{"formula": "cubic ZrBaO3", "case": "on the lattice of PbZrO3", "lab value": "unstrained ZrBaO3 (cubic perovskite, Pm-3m): band gap 5.3 eV", "xc": "GW (G0W0 from PBE)", "computed energy band gap [eV]": 4.7}
{"formula": "Ca2GeO4", "sg": "P21/c", "xc": "PBEsol", "computed energy band gap [eV]": 4.0}
{"formula": "ordered Si1.5Ge0.5C", "sg": "P3m1, trigonal", "case": "at 4 GPa", "xc": "PBEsol", "computed energy band gap [eV]": 0.0}
{"formula": "WS3", "sg": "P6/mmm", "xc": "PW91", "computed energy band gap [eV]": 0.0}
{"formula": "ordered Sn0.3Si0.7", "sg": "I-4m2, tetragonal", "case": "-1.5% uniaxial strain along [001]", "xc": "optB88-vdW", "computed energy band gap [eV]": 0.0}
{"formula": "wurtzite GaN", "sg": "P6_3mc, hexagonal", "lab value": "band gap 3.5 eV (wurtzite)", "xc": "rSCAN", "computed energy band gap [eV]": 2.3}
{"formula": "Sn5SiGe6", "sg": "P31m, trigonal", "case": "+2% biaxial strain in the (0001) plane, other dimensions held", "xc": "r2SCAN", "computed energy band gap [eV]": 0.0}
{"formula": "Ti2NF2Br", "sg": "Pmmm, orthorhombic", "xc": "r²SCAN+rVV10", "computed energy band gap [eV]": 0.0}
{"formula": "B2S3", "sg": "R-3c, rhombohedral", "lab value": "B2S3 (phase not stated): band gap 3.7 eV", "xc": "HSE06@PBE", "computed energy band gap [eV]": 2.2}
{"formula": "NbYO4", "sg": "Cmmm, orthorhombic", "case": "at 1.5 GPa", "lab value": "NbYO4 (C2/c) at ambient pressure: band gap 4.1 eV", "xc": "HSE06@PBE", "computed energy band gap [eV]": 4.3}
{"formula": "Ba3In2O5Cl2", "sg": "I4/mmm", "xc": "r2SCAN", "computed energy band gap [eV]": 2.2}
{"formula": "GaInCdO4", "sg": "R3m, rhombohedral", "xc": "PBEsol", "computed energy band gap [eV]": 0.6}
{"formula": "PbSnO2", "sg": "R3m", "case": "+3% biaxial strain in the (0001) plane", "xc": "HSE06@PBE", "computed energy band gap [eV]": 1.7}
{"formula": "Ga3AlN4", "sg": "P-43m", "case": "+0.8% biaxial strain in the (001) plane", "lab value": "Al0.25Ga0.75N (alloy): optical gap 4.2 eV (film, nanostructure, 10 K, approximate absorption edge, waveguide layer in GaN quantum dot heterostructure, photoluminescence excitation)", "xc": "GLLB-SC", "computed energy band gap [eV]": 3.7}
{"formula": "ZrRbCsCl6", "sg": "F-43m, cubic", "case": "+1.6% uniaxial strain along [110], other dimensions held", "xc": "HSE06@PBE", "computed energy band gap [eV]": 5.4}
{"formula": "GeBi2Te4", "case": "2D sheet", "xc": "r2SCAN", "computed energy band gap [eV]": 0.7}
{"formula": "SnPbAu4P4", "sg": "Amm2, orthorhombic", "case": "at 4 GPa", "xc": "r2SCAN", "computed energy band gap [eV]": 0.0}
{"formula": "ordered Cd0.5Zn0.5S", "sg": "Cm, monoclinic", "case": "+3.6% shear strain between [100] and [010]", "xc": "PBE0@PBE", "computed energy band gap [eV]": 3.2}
{"formula": "hexagonal GaP", "case": "+1% uniaxial strain along [11-20], other dimensions held", "lab value": "GaP (wurtzite, P63mc): band gap 2.13 eV (nanostructure, 4 K)", "xc": "GW (G0W0 from PBE)", "computed energy band gap [eV]": 2.0}
{"formula": "SnSSe", "case": "sheet", "xc": "HSE06", "computed energy band gap [eV]": 1.8}
{"formula": "ordered Ge0.25Si0.75O2", "sg": "P2/m, monoclinic", "xc": "HSE06@PBE", "computed energy band gap [eV]": 5.5}
{"formula": "LuKS2", "sg": "R-3m, rhombohedral", "case": "-1.5% biaxial strain in the (10-10) plane", "lab value": "LuKS2 (R-3m): optical gap 4.03 eV (at room temperature, by photoluminescence excitation, on Eu-doped single-crystalline platelets)", "xc": "r2SCAN", "computed energy band gap [eV]": 2.6}
{"formula": "Hf2GeSiO8", "sg": "I-4, tetragonal", "xc": "HSE06@PBE", "computed energy band gap [eV]": 6.4}
{"formula": "LiH2OCl", "sg": "Cmcm", "case": "+0.75% biaxial strain in the (100) plane", "xc": "HSE06", "computed energy band gap [eV]": 6.8}